Simulation summary

Compound  Space group  System  Method  Result  measured
TaRuFeIn  F-43m  with the lattice vectors of TaRuFeAl  DFT-r2SCAN  VRH shear modulus G 157.3 GPa; VRH-averaged elastic modulus E 409.6 GPa; elastic constant C11 523.2 GPa; elastic constant C12 253.8 GPa; elastic constant C44 174.6 GPa; maximum local spin moment 0.000 μB  -
CoCu6  R-3  -  EAM (force field)  VRH shear modulus G 52.12 GPa; VRH-averaged elastic modulus E 138.3 GPa; elastic constant C11 224.5 GPa; elastic constant C12 97.69 GPa; elastic constant C13 78.79 GPa; elastic constant C33 241.5 GPa  -
ScTi3Bi2P2  P-3m1  P3m1 configuration, 2% heteroatomic pairs  PET-OMAD-S (machine-learned potential)  VRH shear modulus G 51.46 GPa; VRH-averaged elastic modulus E 131.6 GPa; ω_max(Γ) of the simulation cell 405.0 cm^-1; VRH Poisson's ratio 0.279; longitudinal sound speed in the polycrystalline material 4.796 km s⁻¹; transverse elastic wave velocity in the polycrystal 2.656 km s⁻¹  -
HfZrFe4  P-3m1  -  MACE-MPA-0 (machine-learned potential)  VRH shear modulus G 58.47 GPa; VRH-averaged elastic modulus E 156.0 GPa; elastic constant C11 237.6 GPa; elastic constant C12 119.4 GPa; elastic constant C13 110.3 GPa; elastic constant C33 257.4 GPa  -
MoRuSi  P-6m2  with the lattice vectors of MoRuGe  MACE-MPA-0 (machine-learned potential)  VRH shear modulus G 52.56 GPa; VRH-averaged elastic modulus E 145.4 GPa; elastic constant C11 299.5 GPa; elastic constant C12 212.0 GPa; elastic constant C13 117.4 GPa; elastic constant C33 379.6 GPa  -
Sc2TiAs3  P-3m1  -  MACE-MPA-0 (machine-learned potential)  VRH shear modulus G 61.82 GPa; VRH-averaged elastic modulus E 150.5 GPa; elastic constant C11 162.6 GPa; elastic constant C12 39.83 GPa; elastic constant C13 58.87 GPa; elastic constant C33 158.3 GPa  -
CdZn3S2Te2  R3m  -  SevenNet-0 (machine-learned potential)  VRH shear modulus G 9.02 GPa; VRH-averaged elastic modulus E 25.37 GPa; elastic constant C11 58.13 GPa; elastic constant C12 35.09 GPa; elastic constant C13 33.50 GPa; elastic constant C33 89.00 GPa  -
RuNiAu5Al  Pmm2  -  SevenNet-l3i5 (machine-learned potential)  VRH shear modulus G 18.95 GPa; VRH-averaged elastic modulus E 54.63 GPa; VRH Poisson's ratio 0.441; longitudinal sound speed in the polycrystalline material 3.476 km s⁻¹; transverse elastic wave velocity in the polycrystal 1.126 km s⁻¹; ΘD (elastic) 150.6 K  -
wurtzite cadmium(II) sulfide  -  -  DFT-PBEsol  VRH shear modulus G 17.49 GPa; VRH-averaged elastic modulus E 47.98 GPa; elastic constant C11 86.93 GPa; elastic constant C12 53.30 GPa; elastic constant C13 45.84 GPa  shear modulus = 15 GPa (hexagonal, 293 K, polycrystal average from single-crystal data), Young's modulus = 42 GPa (hexagonal, 293 K, polycrystal average from single-crystal data), C11 = 85.65 GPa (hexagonal, single crystal, constant electric field), C12 = 50.4 GPa (wurtzite), C13 = 51 GPa
Mg2YbWO6  R3  -  SevenNet-0 (machine-learned potential)  VRH shear modulus G 60.54 GPa; VRH-averaged elastic modulus E 157.9 GPa; elastic constant C11 242.3 GPa; elastic constant C12 112.7 GPa; elastic constant C13 85.66 GPa; elastic constant C33 180.0 GPa  -
Hf3ScAs2  P-4m2  -  PET-OMat-S (machine-learned potential)  VRH shear modulus G 48.70 GPa; VRH-averaged elastic modulus E 128.5 GPa; elastic constant C11 156.6 GPa; elastic constant C12 100.4 GPa; elastic constant C13 83.78 GPa; elastic constant C33 225.0 GPa  -
La2LiAuIn4  Amm2  -  PET-OMat-S (machine-learned potential)  VRH shear modulus G 27.25 GPa; VRH-averaged elastic modulus E 69.72 GPa; VRH Poisson's ratio 0.279; longitudinal sound speed in the polycrystalline material 3.403 km s⁻¹; transverse elastic wave velocity in the polycrystal 1.883 km s⁻¹; ΘD (elastic) 212.4 K  -
Ta3Mo5  Imm2  -  EAM (force field)  VRH shear modulus G 98.75 GPa; VRH-averaged elastic modulus E 259.8 GPa; VRH Poisson's ratio 0.316; longitudinal sound speed in the polycrystalline material 5.323 km s⁻¹; transverse elastic wave velocity in the polycrystal 2.763 km s⁻¹; ΘD (elastic) 362.3 K  -
La2SnCl2  R-3m  -  PET-OMat-S+D3(BJ) (machine-learned potential)  VRH shear modulus G 13.88 GPa; VRH-averaged elastic modulus E 34.90 GPa; elastic constant C11 60.46 GPa; elastic constant C12 17.10 GPa; elastic constant C13 14.77 GPa; elastic constant C33 23.96 GPa  -
Ba2BiAsO6  R-3  with the lattice vectors of Ba2BiSbO6  DFT-PBEsol  VRH shear modulus G 44.36 GPa; VRH-averaged elastic modulus E 114.7 GPa; elastic constant C11 144.0 GPa; elastic constant C12 60.80 GPa; elastic constant C13 65.16 GPa  -
ZrW2HfC4  C2/m  -  MACE-MPA-0 (machine-learned potential)  VRH shear modulus G 181.3 GPa; VRH-averaged elastic modulus E 462.2 GPa; VRH Poisson's ratio 0.275; longitudinal sound speed in the polycrystalline material 6.831 km s⁻¹; transverse elastic wave velocity in the polycrystal 3.807 km s⁻¹; ΘD (elastic) 561.2 K  -